Simulation summary

When Cd5ZnS4Te2 in Cm is calculated with GGA-PBEsol, the formation energy is -0.54 eV per atom.
We ran r²SCAN on rutile-type IrO2 and found that its resistivity from phonons at 300 K (in the basal plane) is 7.358 μΩ cm, its resistivity from phonons at 300 K (along c) is 12.21 μΩ cm, its electron-phonon coupling constant λ is 0.166 and its electrons' mean free path at 300 K is 15.54 nm. In the lab, it shows a resistivity of 28 μΩ cm (rutile, single crystal, in the basal plane, 300 K, resistivity) and a resistivity of 49 μΩ cm (rutile, single crystal, along c, 300 K, resistivity).
When Rb2Pd3Se4 in Fmmm (on the lattice of Cs2Pd3Se4) is calculated with HSE, the lowest optical phonon at the zone centre (negative if imaginary) is 31.90 cm⁻¹.
When Mo4W3Al in Pmmm is calculated with r²SCAN, the electron-phonon coupling constant λ is 0.553 and the electrons' mean free path at 300 K is 4.175 nm.